Calculated properties

We ran hybrid DFT (HSE06) on monoclinic AlAu3O6 (space group C2/m) and found that its a-axis lattice constant is 9.097 Å, its lattice constant b is 6.100 Å, its c-axis length is 4.413 Å, its volumetric mass density is 9.683 g/cm³, its average nearest-neighbor distance ⟨d_NN⟩ is 1.928 Å and its β (conventional cell) is 90.65 °.
When orthorhombic NbCo5 (space group Cmmm) (collinear AFM, moments changing sign from one (100) plane to the next) is calculated with DFT-PBEsol, the a-axis lattice constant is 3.531 Å, the lattice constant b is 10.58 Å, the c-axis length is 3.535 Å, the volumetric mass density is 9.748 g/cm³ and the average nearest-neighbor distance ⟨d_NN⟩ is 2.428 Å.
We ran HSE06+D3 on monoclinic C3H9ClGe (space group P2_1/m) (external pressure of 4 GPa) and found that its a-axis lattice constant is 5.646 Å, its lattice constant b is 7.127 Å, its c-axis length is 6.048 Å, its volumetric mass density is 2.091 g/cm³, its average nearest-neighbor distance ⟨d_NN⟩ is 1.225 Å and its average nearest-neighbor distance at the 3-coordinate Ge site is 1.919 Å.
When monoclinic Pb5HgS6 (space group C2/m) (+0.8% biaxial strain parallel to (001)) is calculated with hybrid DFT (HSE06), the a-axis lattice constant is 7.320 Å, the lattice constant b is 12.50 Å, the c-axis length is 7.257 Å, the volumetric mass density is 7.622 g/cm³, the average nearest-neighbor distance ⟨d_NN⟩ is 2.827 Å and the shortest Pb–neighbor distance in the first coordination shell is 2.840 Å.
We ran DFT (r2SCAN) on cubic Ti6RuBi (space group Pm-3) (external pressure of 6 GPa) and found that its a-axis lattice constant is 5.073 Å, its volumetric mass density is 7.595 g/cm³, its average nearest-neighbor distance ⟨d_NN⟩ is 2.489 Å and its average nearest-neighbor distance at the 12-coordinate Ru site is 2.801 Å.
We ran DFT-PBEsol on AuAg3 (space group Pmm2) and found that its a-axis lattice constant is 2.877 Å, its lattice constant b is 4.707 Å, its c-axis length is 4.940 Å, its volumetric mass density is 12.92 g/cm³ and its average nearest-neighbor distance ⟨d_NN⟩ is 2.857 Å.
We ran PBE+U on Na6CrNi5O12 (space group P-1) and found that its a-axis lattice constant is 5.541 Å, its lattice constant b is 6.068 Å and its c-axis length is 7.934 Å.
We ran hybrid DFT (HSE06) on K3Rb3H4F2 (space group C2) and found that its a-axis lattice constant is 7.016 Å, its lattice constant b is 12.20 Å, its c-axis length is 7.013 Å, its volumetric mass density is 2.444 g/cm³, its average nearest-neighbor distance ⟨d_NN⟩ is 2.778 Å and its β (conventional cell) is 109.7 °.
When orthorhombic LuSe5 (space group Cmcm) (+3% biaxial strain parallel to (010)) is calculated with r2SCAN+D3(BJ), the a-axis lattice constant is 3.975 Å, the lattice constant b is 14.48 Å, the c-axis length is 11.52 Å, the volumetric mass density is 5.711 g/cm³, the average nearest-neighbor distance ⟨d_NN⟩ is 2.629 Å and the shortest Se–neighbor distance in the first coordination shell is 2.398 Å.
We ran hybrid DFT (HSE06) on orthorhombic ordered In0.75Al0.25Sb (space group Fmm2) and found that its a-axis lattice constant is 9.120 Å, its lattice constant b is 9.118 Å, its c-axis length is 12.88 Å, its volumetric mass density is 5.322 g/cm³ and its average nearest-neighbor distance ⟨d_NN⟩ is 2.738 Å.
We ran hybrid DFT (HSE06) on tetragonal Ga2Se2Te (space group I4_1md) (-1.5% biaxial strain parallel to (001)) and found that its a-axis lattice constant is 7.239 Å, its c-axis length is 10.97 Å, its volumetric mass density is 4.910 g/cm³, its average nearest-neighbor distance ⟨d_NN⟩ is 2.452 Å, its shortest Te–neighbor distance in the first coordination shell is 2.555 Å and its d_max from Te to its first coordination shell is 2.555 Å. In experiments on unstrained Ga2Se2Te (I41md), a = 7.261, c = 10.72 Å (diffraction).
We ran DFT (r2SCAN) on orthorhombic BaMgF4 (barium magnesium fluoride) (space group Cmcm) and found that its a-axis lattice constant is 4.141 Å, its lattice constant b is 14.22 Å, its c-axis length is 5.743 Å, its volumetric mass density is 4.666 g/cm³ and its average nearest-neighbor distance ⟨d_NN⟩ is 2.071 Å. In experiments on BaMgF4 (Cmc21), the density is 4.5 g/cm³.